r2SCAN+rVV10 run on Mg2PN3 [Cmc21, orthorhombic] (remark: doubtful: it includes the strain energy of another functional's geometry) finished: E_form = -1.24 eV per atom
HSE06+D3 run on ZrSeHI, two-dimensional crystal (remark: doubtful) finished: IP = 4.93 eV
DFT-r2SCAN run on Hf2Nb2C2SeS [P3m1, trigonal], superlattice with 2/2 periodicity finished: electronic density of states near the Fermi level (within about 0.4 eV) = 0.330 states/eV per atom
r2SCAN+SOC run on RhAuCd4 [P4/mmm] finished: electronic density of states near the Fermi level (within about 0.4 eV) = 0.335 states/eV per atom
GAM run on TaNbS [P21/m], 2 + 2 superlattice finished: electronic density of states near the Fermi level (within about 0.4 eV) = 0.554 states/eV per atom
PET-OMat-S (machine-learned potential) run on Zn2CrWN4 [P3m1], 1 + 1 superlattice finished: bulk modulus B0 = 208 GPa
DFT-r2SCAN run on Pd2AuZn [P4/mmm, tetragonal] finished: electronic density of states near the Fermi level (within about 0.4 eV) = 0.455 states/eV per atom
DFT-r2SCAN run on Co3Ni3Pt2 [Pmmm, orthorhombic], superlattice with 1/1 periodicity finished: E_form = -0.10 eV per atom
r2SCAN+D3(BJ) run on Co2AsTe2, two-dimensional crystal, 2L, parallel orientation, Te eclipsing Te finished: electronic density of states near the Fermi level (within about 0.2 eV) = 0.442 states/eV per atom, adhesion energy between the two layers = 0.310 J/m2
DFT-HSE06 run on Sr2Ag4ZnGe3 [P-4m2, tetragonal] finished: E_form = -0.25 eV per atom
DFT-r2SCAN run on Co3Pt [Pmmn] (remark: doubtful: it includes the strain energy of another functional's geometry) finished: E_form = -0.10 eV per atom
DFT-r2SCAN run on Ti2TaNbC3 [P21/m, monoclinic], superlattice with 2/2 periodicity finished: E_form = -0.88 eV per atom
DFT-r2SCAN run on ordered Hf1.5Ti1.5Al [P21/m, monoclinic], superlattice with 2/2 periodicity finished: E_form = -0.23 eV per atom
DFT-PBEsol run on tetragonal yttrium dicarbide finished: V/N = 13.5 Å³/atom [experiment: volume = 13.95 Å³/atom (diffraction)]
DFT-HSE06 run on BaSrAu3Al4As [P-4m2, tetragonal], superlattice with 2/2 periodicity finished: computed band gap = 0.00 eV
SevenNet-0 (machine-learned potential) run on TaPt2Ni [I4/mmm] finished: E_form = -0.64 eV per atom
DFT-PBEsol run on sodium iron trifluoride [Cmcm, orthorhombic] finished: V/N = 11.5 Å³/atom [experiment: volume = 11.95 Å³/atom (300 K, diffraction)]
r2SCAN+D3(BJ) run on argentic fluoride [Immm, orthorhombic] finished: E_form = -1.24 eV per atom [experiment: AgF2 (Pbca): formation enthalpy = -360.1 kJ/mol (at 298 K, from a thermochemical table)]
rVV10 run on YLuH2ClI3 [P3m1, trigonal], superlattice with 1/1 periodicity (remark: doubtful) finished: average electron effective mass = 0.98 m_e
DFT-r2SCAN run on ordered MgS0.25Se0.75 [I-42m, tetragonal] finished: average electron effective mass = 0.24 m_e
EAM (force field) run on ordered Mo0.5W0.5Fe3 [Amm2, orthorhombic], superlattice with 1/1 periodicity finished: G_Hill = 91.04 GPa, E_VRH = 238.3 GPa, ω_max(Γ) of the simulation cell = 308.4 cm-1, Hill-averaged Poisson ratio = 0.309, vL (polycrystal) = 5.683 km s⁻¹, shear sound speed (polycrystalline) = 2.989 km s⁻¹
DFT-PBEsol run on CaRhO [P42/mmc, tetragonal] finished: electronic density of states near the Fermi level (within about 0.4 eV) = 0.666 states/eV per atom
DFT-PBEsol run on Ti2FeCoNi2GaAl [Pmm2, orthorhombic], superlattice with 1/1 periodicity finished: E_form = -0.56 eV per atom
PET-OMat-S (machine-learned potential) run on Mg2RuIrZn2 [Cm, monoclinic], superlattice with 2/2 periodicity finished: G_Hill = 46.18 GPa, E_VRH = 122.5 GPa, Hill-averaged Poisson ratio = 0.327, vL (polycrystal) = 4.553 km s⁻¹, shear sound speed (polycrystalline) = 2.309 km s⁻¹, θD from the mean sound velocity = 311.7 K
AM05 run on CoNiAlSi2 [P2/c, monoclinic], superlattice with 2/2 periodicity finished: computed band gap = 0.00 eV
DFT-PBEsol run on CuHg2BS4 [I-4] finished: V/N = 18.8 Å³/atom
DFT-PBEsol run on Y2SeSF2 [P2/m, monoclinic], superlattice with 1/1 periodicity finished: average electron effective mass = 0.70 m_e
M06-SX run on SiSSe [C2/m] finished: computed band gap = 3.49 eV
DFT-HSE06 run on CdAs2 [I4122] finished: computed band gap = 1.00 eV [experiment: band gap = 1.0 eV (approximate value, crystalline)]
DFT-HSE06 run on perovskite potassium metatantalate (remark: doubtful) finished: directional harmonic mean hole mass ⟨1/mh*⟩⁻¹ = 1.397 m_e
PBEsol+DMFT run on TiFe4Zn [F-43m, cubic] finished: largest screened d-shell local moment in the paramagnetic phase = 0.912 μ_B, largest unscreened (instantaneous) d-shell local moment = 1.958 μ_B, mass enhancement factor = 2.282
BLYP run on V2InC [P63/mmc, hexagonal] finished: computed band gap = 0.00 eV